Calculated properties

| formula | space group | system | theory | remark | result | expt. |
|---|---|---|---|---|---|---|
| Si5C | I-4m2, tetragonal | neutral copper in an interstitial position (Cu_i), 30 atoms/cell | RPBE | - | density of states within about 0.4 eV of the Fermi level 0.154 states/eV per atom | - |
| 3R-InCuO2(10-10) slab | - | d_slab = 3.9 Å | MACE-MPA-0 (machine-learned potential) | - | surface energy 1.08 J/m2 | - |
| AgAl | R-3m, rhombohedral | - | r2SCAN | - | density of states within about 0.2 eV of the Fermi level 0.261 states/eV per atom | - |
| ordered Sn0.375Ge0.625 | P3m1, trigonal | - | PBEsol | - | lattice constant a 4.245 Å; lattice constant c 13.90 Å | - |
| ordered W0.5Mo0.5O2 | - | chromium at the molybdenum position (CrMo) in a sheet, site fraction 1/6 | AM05 | doubtful | electron affinity 5.57 eV | - |
| ordered Si0.5Ge0.25Sn0.25 | P3m1, trigonal | - | PET-MAD-S 1.6 (machine-learned potential) | - | volume 24.2 Å³/atom | - |
| Ti2NbAl3(10-10) slab | P-3m1, trigonal | d_slab = 3.9 Å | PBE | doubtful: it includes the strain energy of another functional's geometry | surface energy 1.87 J/m2 | - |
| GaAl2As3(100) slab | I-4m2, tetragonal | d_slab = 6.0 Å | LDA | - | electron affinity 5.06 eV | - |
| ordered Na0.5Li0.5Cl0.5Br0.5 | R3m, rhombohedral | neutral bromine vacancy (VBr), 28 atoms/cell | HSE06@PBE | - | calculated widest gap near the Fermi level 4.137 eV; calculated gap between filled and empty levels 0.724 eV; net spin moment of the cell 1 μB; largest spin moment on one atom 0.022 μB | - |
| indium metal | - | thin film exposing the (110) face, t ≈ 10 Å, outermost In atoms replaced with Au | PBEsol | - | calculated band gap 0.00 eV | - |
| ordered In0.5Al0.5As | Cm, monoclinic | - | HSE06@PBE | - | calculated band gap 1.29 eV | - |
| yttrium hexaboride | Pm-3m, cubic | neutral boron vacancy (VB), in the yttrium-rich limit, using a cell of 28 atoms | LAK | doubtful: it includes the strain energy of another functional's geometry | formation energy 2.48 eV | - |
| WMoSeTe3 | P21/m | sheet, 2 layers | rev-vdW-DF2 | - | electron affinity 4.15 eV | - |
| ordered Sn0.5Ge0.5O | P4/nmm, tetragonal | neutral tin vacancy (VSn), 32 atoms/cell | rVV10 | - | calculated widest gap near the Fermi level 1.343 eV; calculated gap between filled and empty levels 0.000 eV | - |
| Pb6S5Se(010) slab | C2/m, monoclinic | d_slab = 18.9 Å | PBE | doubtful: it includes the strain energy of another functional's geometry | surface energy 0.46 J/m2 | - |
| GaAlO3(11-20) slab | R3c, rhombohedral | d_slab = 9.9 Å | HSE06@PBE | - | calculated smallest direct gap 3.787 eV | GaAlO3 (alloy, R-3c): band gap = 6.45 eV (film, XPS energy-loss onset) |